DFT-r2SCAN run on Cr3Si-type Nb3Sb, (111) biaxial strain, ε = +1% finished: volume = 18.6 Å³ per atom [lab value: unstrained Nb3Sb (Pm-3n): volume = 18.24 Å³/atom (diffraction)]
SevenNet-l3i5 (machine-learned potential) run on Sr3GaNbO7 [I4mm] finished: volume = 14.2 Å³ per atom
DFT-PBE run on AlGa3Sb3As [Amm2, orthorhombic] finished: volume = 28.4 Å³ per atom
DFT-r2SCAN run on MoWGeSi3 [Amm2, orthorhombic] finished: volume = 13.8 Å³ per atom
optB86b-vdW run on WS2 [P63/mmc, hexagonal], (0001) biaxial strain, ε = -1.2% finished: volume = 17.6 Å³ per atom [lab value: unstrained WS2 (P63/mmc): volume = 17.68 Å³/atom (diffraction)]
PBE+U run on Mn3Pb2O8 [R-3m, rhombohedral] finished: volume = 14.1 Å³ per atom
rev-vdW-DF2 run on SnSb2S2Te2 [R3m, rhombohedral], (0001) biaxial strain, ε = +1.2% finished: volume = 28.3 Å³ per atom
MACE-MPA-0 (machine-learned potential) run on FeMn3Ge4 [R3, rhombohedral], external pressure of 6 GPa finished: volume = 12.7 Å³ per atom
PW91 run on Fe [Fm-3m] (remark: doubtful) finished: volume = 10.3 Å³ per atom [lab value: volume = 11.58 Å³/atom (diffraction)]
MACE-MPA-0 (machine-learned potential) run on PbLiSi [P63/mmc, hexagonal] finished: volume = 21.7 Å³ per atom
RPBE run on HfTi2CN2 [P3m1, trigonal], (0001) biaxial strain, ε = +1.2% finished: volume = 10.9 Å³ per atom
MACE-MPA-0 (machine-learned potential) run on Pd6PtFe [P4/mmm, tetragonal] finished: volume = 15.1 Å³ per atom
GFN1-xTB (tight binding) run on ordered Sn0.5Si4.5C [P3, trigonal], (0001) biaxial strain, ε = +2% finished: volume = 18.7 Å³ per atom
MACE-MPA-0 (machine-learned potential) run on V2TiHfSi4 [Pm, monoclinic] finished: volume = 14.4 Å³ per atom
DFT-PBE run on Pb2NbRuO6 [P4/mmm], -0.75% biaxial strain in the (001) plane finished: volume = 13.0 Å³ per atom
DFT (LDA) run on Au finished: volume = 16.7 Å³ per atom [lab value: volume = 16.88 Å³/atom (293 K, diffraction)]
GFN1-xTB (tight binding) run on Si2C3 [R3m] finished: volume = 10.4 Å³ per atom
SevenNet-0 (machine-learned potential) run on GaWPt2 [Fm-3m, cubic] finished: volume = 16.0 Å³ per atom
PET-OMat-S (machine-learned potential) run on AlZn [Fd-3m, cubic] finished: volume = 16.5 Å³ per atom
DFT (LDA) run on VInPb2O6 [Pmm2, orthorhombic], (001) biaxial strain, ε = +2% finished: volume = 14.1 Å³ per atom
DFT-PBE run on InSb [Pmmn], -3% uniaxial strain along [010] finished: volume = 28.4 Å³ per atom [lab value: unstrained InSb (F-43m): volume = 33.85 Å³/atom (diffraction)]
DFT-PBE run on ferroselite (FeSe2) (remark: doubtful) finished: volume = 16.7 Å³ per atom [lab value: volume = 16.48 Å³/atom (50 K, diffraction)]
r2SCAN+rVV10 run on NaCl-type CdS finished: volume = 20.1 Å³ per atom [lab value: CdS (F-43m): volume = 24.81 Å³/atom (diffraction)]
optB88-vdW run on cubic K3Sb [Fm-3m] finished: volume = 37.0 Å³ per atom [lab value: volume = 38.29 Å³/atom (diffraction)]